Calculated properties

Task: estimate the r²SCAN result for antifluorite Mg₂Si.
Answer: ΔEf -0.20 eV per atom
Measurements on Mg2Si (Fm-3m) find a formation enthalpy of -67 kJ/mol.

Q: What does r²SCAN+rVV10 give for orthorhombic ordered Mg₀.₅Hg₀.₅Se in No. 31?
A: The ΔEf is -0.83 eV per atom.

Q: What does r²SCAN give for monoclinic Ba₂CuGaS₄ in No. 11?
A: The ΔEf is -1.58 eV per atom.

Task: estimate the r²SCAN+rVV10 result for tetragonal Bi₃O₂Se₃ in No. 139.
Answer: ΔEf -0.80 eV per atom